Simulation summary

## GaCu3Y2Ge4 in C222
r2SCAN results
electronic density of states near the Fermi level (within about 0.4 eV): 0.198 states/eV per atom

## PdCu3 in P63/mmc, neutral Cu vacancy, 24-atom cell, Pd-rich
HSE06 results
remark: doubtful: it includes the strain energy of another functional's geometry
formation energy: 0.98 eV

## AlZnPd4Zr2 in P-3m1
r2SCAN results
electronic density of states near the Fermi level (within about 0.4 eV): 0.551 states/eV per atom

## PbO2(100) surface in Pnnm, 12.5 Å film
LDA results
ionization potential: 8.08 eV

## Zn3MgC4N8 in R-3m
HSE06 results
ΔE_f: -0.18 eV atom⁻¹

## Sn2Ca2Ba2As3P in Cm
HSE06 results
BaCaSnAs2–BaCaSnP2 mixing energy (Cmc21 endmembers as reference): 6.350 meV per atom

## Fe4ZrSi2 in P4_2/mnm
r2SCAN results
lattice parameter a: 7.014 Å
c: 3.793 Å
volumetric mass density: 6.601 g/cm^3
avg. NN distance r_NN: 2.432 Å
minimum nearest-neighbour distance: 2.364 Å
measured: a = 6.992, c = 3.755 Å (tetragonal Fe4ZrSi2-type, powder x-ray diffraction), density 6.63 g/cm³

## w-BN in P63mc, Sb substituting for B, 1 in 24
r2SCAN results
calculated largest energy gap near the Fermi level: 3.527 eV
calculated energy gap between occupied and unoccupied states: 1.445 eV
measured: undoped BN (hexagonal, P63/mmc): band gap 6.0 eV (direct)

## V5Ru6Si in Cmmm
HISS results
electronic density of states near the Fermi level (within about 0.4 eV): 0.618 states/eV per atom

## CdPbSTe in Pmm2, neutral Cd_Te center (next to 2 Cd and 4 Pb), 32-atom cell, from the pure elements
rVV10 results
formation energy: 0.96 eV

## ZrHfCGe in P-6m2, neutral Vac_Ge center (next to 6 Zr), 32-atom cell, from the pure elements
TM results
remark: doubtful: it includes the strain energy of another functional's geometry
formation energy: 2.72 eV

## In3Al2SbAs4 in Cm
MACE-MPA-0+D3(BJ) (machine-learned potential) results
shear sound speed (polycrystalline): 2.158 km/s
θ_D from the mean sound velocity: 240.1 K

## CuSO3 in C2/m
r²SCAN+D3(BJ) results
lattice parameter a: 6.405 Å
unit-cell edge length b: 6.964 Å
c: 6.678 Å

## NiPdLaSb2(100) surface in P4/nmm, 6.8 Å film
BEEF-vdW results
remark: doubtful: it includes the strain energy of another functional's geometry
surface energy γ: 0.86 J m-2

## ZnRuSrP in P4/nmm, neutral Vac_Zn center, 32-atom cell, from the pure elements
PBEsol results
remark: doubtful
formation energy: 0.40 eV

## Ga4YLaCa2Ge4 in C2/m
HISS results
V/N: 22.7 Å3/atom

## Mg2LaSi2 in I4/mmm, As substituting for Si, 4.17% As
HSE06 results
electronic density of states near the Fermi level (within about 0.4 eV): 0.339 states/eV per atom

## CdZn2O3 in Cmc2_1
r²SCAN+SOC results
calculated energy band gap: 0.66 eV

## AlCo2Si2 in P-3m1, In_Co center, 1 in 12
r2SCAN results
energy of substitution: 3.93 eV

## Co3MoTi4(110) surface in P4/mmm, 6.4 Å film
vdW-DF-C09 results
work function: 3.99 eV

## Ti2ZnGa in P4/mmm, neutral Ga-on-Zn antisite, 32-atom cell
HSE06 results
electronic density of states near the Fermi level (within about 0.4 eV): 0.582 states/eV per atom

## Cd2Zn2Se3Te in R3m, (11-20) surface, 6.3 Å film
HSE06 results
calculated lowest direct band-gap energy E_dir: 2.375 eV

## Zn3Mg2S4Se(100) surface in Imm2, 7.8 Å film
PBEsol results
ionization potential: 6.08 eV

## Ga2Ca3Ge2 in Immm
r²SCAN+SOC results
remark: doubtful: it includes the strain energy of another functional's geometry
ΔE_f: -0.71 eV atom⁻¹

## CoSiGe in F-43m
SOGGA11 results
incompressibility: 129 GPa

## Cd3PbSe3Te in Pmm2, I_Te center, 1 in 4
HSE06 results
energy of substitution: 1.11 eV

## AlCuPdY3Mg3 in P3, neutral Mg_i center, 27-atom cell
optPBE-vdW results
electronic density of states near the Fermi level (within about 0.4 eV): 0.673 states/eV per atom

## NiRh4 in I4/m
PET-OMat-S (machine-learned potential) results
incompressibility: 238 GPa

## CuIr, film with its surfaces parallel to the (110) planes, about 8 Å thick ({110} on the underlying tetragonal axes), with Ni for the outermost Cu
PBEsol results
work function: 5.35 eV

## B11 TiAu in P4/nmm, (100) surface, 9.9 Å film
LDA results
electronic density of states near the Fermi level (within about 0.2 eV): 0.950 states/eV per atom

## Ti2O3 in Immm
r²SCAN+SOC results
electronic density of states near the Fermi level (within about 0.4 eV): 0.502 states/eV per atom

## Rh4Mg8Ca in I4/mmm
PET-MAD-S 1.6 (machine-learned potential) results
C44: 25.04 GPa
Poisson's ratio (Voigt–Reuss–Hill average): 0.289